When C14H6Br2O2 [P-1] (at 2 GPa) is calculated with DFT (LDA) (remark: doubtful), the directional harmonic mean hole mass ⟨1/mh*⟩⁻¹ is 3.284 m0.
When the calcium niobium oxide CaNb2O6 [C2/m] is calculated with MS-B86bl (remark: doubtful), the directional harmonic mean hole mass ⟨1/mh*⟩⁻¹ is 1.596 m0.
We ran DFT (LDA) on ordered Mg1.5Zn1.5P2 [P-43m] and found that its directional harmonic mean hole mass ⟨1/mh*⟩⁻¹ is 0.252 m0.
When C13H10N4O5 [C2] (at 0.5 GPa) is calculated with r²SCAN+D3(BJ)-ATM (remark: doubtful), the directional harmonic mean hole mass ⟨1/mh*⟩⁻¹ is 3.328 m0.
We ran MGGAC on the ytterbium iodide YbI2 [Pnma] (on the lattice of EuI2) (remark: 4f levels left out) and found that its directional harmonic mean hole mass ⟨1/mh*⟩⁻¹ is 0.897 m0.
When LiBSe2 [I-42d] is calculated with DFT-PBEsol, the directional harmonic mean hole mass ⟨1/mh*⟩⁻¹ is 0.362 m0, the Voigt–Reuss–Hill shear modulus is 27.72 GPa, the aggregate Young's modulus Y (VRH) is 71.70 GPa, the elastic stiffness c11 is 106.2 GPa and the elastic stiffness c12 is 27.58 GPa.
When ordered Ba0.5Ca0.5HfO3 [Amm2] is calculated with mBJ (remark: doubtful), the directional harmonic mean hole mass ⟨1/mh*⟩⁻¹ is 1.971 m0.
We ran DFT-PBEsol on KAg3ZrSe2S2 [Cmm2] and found that its directional harmonic mean hole mass ⟨1/mh*⟩⁻¹ is 0.744 m0.
When C38H40Cl6N6O2S2 [P-1] is calculated with AM05, the directional harmonic mean hole mass ⟨1/mh*⟩⁻¹ is 1.007 m0.
We ran DFT (LDA) on Cs2Al2Se3S [Pm] (remark: doubtful) and found that its directional harmonic mean hole mass ⟨1/mh*⟩⁻¹ is 2.054 m0.
When GaSe (P63mc) is measured, the hole mass is 1.17 m_e (film, 3 layers, in the basal plane, room-temperature ARPES). When δ-GaSe [P6_3mc] (+1.5% shear strain between [1-100] and [11-20]) is calculated with GLLB-SC, the directional harmonic mean hole mass ⟨1/mh*⟩⁻¹ is 0.323 m0.
When an atomically thin sheet of Sb2SeS2 (+3% biaxial strain in its plane) is calculated with DFT-PBEsol, the directional harmonic mean hole mass ⟨1/mh*⟩⁻¹ is 0.770 m0, the E_strained − E_unstrained is 6.882 meV per atom and the average in-plane stress (tensile positive) is 0.875 N/m.